YAlSi in Cmcm
functional: DFT-r2SCAN
average volume per atom: 20 A^3/atom
experimental value: volume 19.57 Å³/atom (diffraction)

ordered TiGe0.25Si1.75 in I2_12_12_1
functional: DFT-r2SCAN
average volume per atom: 14 A^3/atom

Sr2CdAs2 in Cmc21
functional: DFT-HSE06
average volume per atom: 29 A^3/atom
experimental value: volume 28.52 Å³/atom (150 K, diffraction)

Ca4HgO5 in C2/m
functional: DFT-r2SCAN
average volume per atom: 14 A^3/atom